crystal  symmetry  system  experiment  method  remark  result
K2CdSn  Cmcm  neutral Sn-on-Cd antisite, 32-atom cell  -  PBE0-1/3  doubtful: a hybrid seldom loses a moment, so this one has probably kept a false state from its start  computed width of the largest electronic gap close to EF 1.171 eV; computed electronic gap between occupied and empty levels 1.171 eV; net spin magnetic moment per cell 0.000 μB; maximum local spin moment 0.000 μB
SrLa2O4  Cmcm  -  -  HSE06  -  computed width of the largest electronic gap close to EF 4.070 eV; computed electronic gap between occupied and empty levels 4.070 eV
In3AlSb4  R3m  P substituting for Sb (site 4 of 4), 1 in 16  -  DD-r2SCANH  -  computed width of the largest electronic gap close to EF 0.569 eV; computed electronic gap between occupied and empty levels 0.569 eV
Ga4BNP4  Cm  neutral P vacancy (site 1 of 4), 30-atom cell  -  HSE06  -  computed width of the largest electronic gap close to EF 0.797 eV; computed electronic gap between occupied and empty levels 0.797 eV; net spin magnetic moment per cell 1 μB; maximum local spin moment 0.177 μB
Cs2Li2ThSe4  No. 12  neutral lithium-on-selenium antisite (LiSe) (3-fold site), periodic cell with 27 atoms  -  DD-r2SCANH  doubtful  computed width of the largest electronic gap close to EF 1.535 eV
Zn8SeTe7  No. 156  neutral zinc monovacancy (VZn) (site 3 of 8), periodic cell with 48 atoms  -  r2SCAN  doubtful: the moment doesn't fit the electron count, so bands are partly filled on this k-mesh  computed width of the largest electronic gap close to EF 1.056 eV; computed electronic gap between occupied and empty levels 0.000 eV
wurtzite cadmium telluride  No. 186  vanadium on the cadmium site, substituted fraction x = 1/18  CdTe (P63mc): band gap = 1.47 eV (film, UV-Vis absorption)  RS-DDH  doubtful  computed width of the largest electronic gap close to EF 0.936 eV; computed electronic gap between occupied and empty levels 0.936 eV
La2ZrO5  Cmcm  neutral La vacancy, 32-atom cell  -  HSE06  doubtful  computed width of the largest electronic gap close to EF 2.542 eV
cadmium metastannate  No. 62  selenium on the oxygen site (SeO) (3-fold site), dopant: Se, 4.17%  undoped CdSnO3 (Pnma): band gap = 3.0 eV (powder)  GW (G0W0@PBE)  -  computed width of the largest electronic gap close to EF 1.324 eV; computed electronic gap between occupied and empty levels 1.324 eV
MgCu2SiTe4  No. 121  germanium on the silicon site (GeSi), substituted fraction x = 1/4  -  r2SCAN  -  computed width of the largest electronic gap close to EF 0.633 eV; computed electronic gap between occupied and empty levels 0.633 eV
Li3NbO4  I-43m  Cd substituting for Li, 1 in 12  -  AM05  -  computed width of the largest electronic gap close to EF 3.053 eV; computed electronic gap between occupied and empty levels 0.070 eV
RbTlO  No. 12  neutral native oxygen interstitial (O_i), periodic cell with 36 atoms  -  RS-DDH  -  computed width of the largest electronic gap close to EF 2.735 eV; computed electronic gap between occupied and empty levels 2.735 eV
Hf2TiSnS8  No. 156  -  -  r2SCAN+rVV10  -  computed width of the largest electronic gap close to EF 0.728 eV; computed electronic gap between occupied and empty levels 0.728 eV
RaHfO3  No. 221  neutral native oxygen interstitial (O_i), periodic cell with 35 atoms  -  RS-DDH  doubtful  computed width of the largest electronic gap close to EF 3.407 eV
HfTi2O6  No. 8  neutral native oxygen interstitial (O_i), periodic cell with 36 atoms  -  PBEsol  -  computed width of the largest electronic gap close to EF 2.133 eV; computed electronic gap between occupied and empty levels 2.133 eV
cubic pyrochlore calcium pyroniobate  -  rhodium on the niobium site (RhNb), substituted fraction x = 1/8  undoped Ca2Nb2O7 (phase not stated): band gap = 4.3 eV (powder)  HSE06  -  computed width of the largest electronic gap close to EF 1.559 eV; computed electronic gap between occupied and empty levels 0.146 eV; net spin magnetic moment per cell 2 μB; maximum local spin moment 1.024 μB
Mg2AgF5  No. 63  chlorine on the fluorine site (ClF) (site 3 of 3), substituted fraction x = 1/30  -  HSE06  -  computed width of the largest electronic gap close to EF 4.029 eV; computed electronic gap between occupied and empty levels 4.029 eV
Lu2O2Se  P63/mmc  neutral O vacancy, 30-atom cell  -  PBEsol  -  computed width of the largest electronic gap close to EF 0.953 eV; computed electronic gap between occupied and empty levels 0.953 eV
anti-Ruddlesden–Popper Ca4Bi2O  -  chlorine on the oxygen site (ClO), substituted fraction x = 1/5  -  r2SCAN+rVV10  -  computed width of the largest electronic gap close to EF 1.287 eV; computed electronic gap between occupied and empty levels 0.000 eV
cubic spinel zinc gallate  -  -  -  DSH  -  computed width of the largest electronic gap close to EF 5.527 eV; computed electronic gap between occupied and empty levels 5.527 eV
Ba3CaGe2O8  No. 164  chlorine on the oxygen site (ClO) (2-fold site), substituted fraction x = 1/16  -  GW (G0W0@r2SCAN)  doubtful  computed width of the largest electronic gap close to EF 2.601 eV
Sc2C3N6  C2/m  -  -  HSE06  -  computed width of the largest electronic gap close to EF 2.901 eV; computed electronic gap between occupied and empty levels 2.901 eV
ilmenite NiTiO3  R-3  Hf substituting for Ni, 1 in 8  -  BEEF-vdW  not the ground state  computed width of the largest electronic gap close to EF 0.977 eV; computed electronic gap between occupied and empty levels 0.000 eV
Ga4Al3P3As4  No. 160  neutral arsenic monovacancy (VAs) (site 3 of 4), periodic cell with 42 atoms  -  r2SCAN  -  computed width of the largest electronic gap close to EF 0.463 eV; computed electronic gap between occupied and empty levels 0.000 eV